Computed values

## HfFeCoNi in P4mm
PBEsol results
volumetric mass density: 11.22 g/cm3
average nearest-neighbor distance ⟨d_NN⟩: 2.498 Å
unit-cell parameter a: 3.120 Å
mean Hf-site bond distance (CN = 12): 2.729 Å

## Sn3S5Se in P3m1, trigonal
PET-OMAD-S+D3(BJ) (machine-learned potential) results
volume: 21.4 Å3/atom

## Zr2CN in P4/mmm, tetragonal, +2.25% uniaxial strain along [100]
LDA results
lowest zone-centre optic mode frequency (negative when imaginary): 214.2 1/cm

## ordered Ta0.2Nb0.8N in Cm, monoclinic, +1.5% biaxial strain in the (001) plane
r²SCAN results
volume: 11.1 Å3/atom

## RuCo in P21/m, monoclinic, on the lattice of CoFe
optB88-vdW results
remark: doubtful: a control may not isolate what it is meant to, or may not be quite as described
electronic DOS in a window of about ±0.2 eV centered on the Fermi energy: 1.067 states/eV per atom

## NbTaLi2O6 in R3, rhombohedral, at 6 GPa
PBEsol results
theoretical band gap: 3.60 eV

## V2GeO4F2 in Pnma, -2% biaxial strain in the (100) plane
r²SCAN results
remark: doubtful: the run may have ended in a false, metastable or unconverged electronic or spin state
mean biaxial stress (tension positive): -2.353 GPa

## FeInO3 in R3c, rhombohedral, spins ferromagnetic
WC results
remark: doubtful: it includes the strain energy of another functional's geometry
formation energy from the elements: -1.30 eV/atom

## lanthanum scandate (LaScO3) in P2/m, monoclinic
MACE-MPA-0 (machine-learned potential) results
remark: without LO-TO splitting
maximum zone-center phonon frequency (no LO-TO splitting): 551 1/cm

## CuAgCo in P3m1, trigonal
PBE results
magnetization M: 0.00 μ_B/atom

## hexagonal Gd2O3 in P-3m1, +1% biaxial strain in the (0001) plane
WC results
maximum local spin moment: 7.005 μ_B

## gallium oxide (Ga2O3) in R-3, rhombohedral, on the lattice of Al2O3
PBE results
average nearest-neighbor distance ⟨d_NN⟩: 1.857 Å
mean Ga-site bond distance (CN = 6): 1.962 Å

## filled skutterudite CaOs4Sb12 in Im-3
r²SCAN+D3(BJ) results
formation energy from the elements: -0.18 eV/atom

## Ta2HfN3 in P-3m1, trigonal
PBEsol results
volumetric mass density: 14.95 g/cm3
average nearest-neighbor distance ⟨d_NN⟩: 2.202 Å
unit-cell parameter a: 3.119 Å
lattice parameter c: 7.677 Å
mean Ta-site bond distance (CN = 6): 2.197 Å

## InScLaN3 in Imm2, orthorhombic
PBEsol results
theoretical band gap: 0.21 eV

## titanium orthosilicate (TiSiO4) in F-43m, cubic
HSE06 results
theoretical band gap: 5.91 eV

## SiS2 in P6222
CHGNet 0.3.0 (machine-learned potential) results
volume: 29.5 Å3/atom
measured: SiS2 (I-42d): volume = 21.34 Å³/atom (diffraction)

## Cu2Co in Fm-3m, cubic
PET-OMat-S (machine-learned potential) results
remark: without LO-TO splitting
maximum zone-center phonon frequency (no LO-TO splitting): 249 1/cm

## TaVCo6 in P-6m2
r²SCAN results
volume: 11.1 Å3/atom

## brucite-type H2CoO2, -1.5% biaxial strain in the (0001) plane
r²SCAN results
theoretical band gap: 0.00 eV

## AlBN2 in P3m1, -3% biaxial strain in the (0001) plane
r²SCAN results
volume: 7.7 Å3/atom

## chromium ditelluride (CrTe2) in Pa-3, cubic
rSCAN results
magnetization M: 0.89 μ_B/atom
measured: CrTe2 (P-3m1): saturation moment per atom = 0.5667 μB

## AlLuLa2O6 in C2/m, monoclinic, -0.8% uniaxial strain along [001]
LDA results
electron band mass: 1.03 mₑ

## IrPd3 in C2/c, monoclinic
r²SCAN results
mean Ir-site bond distance (CN = 12): 2.743 Å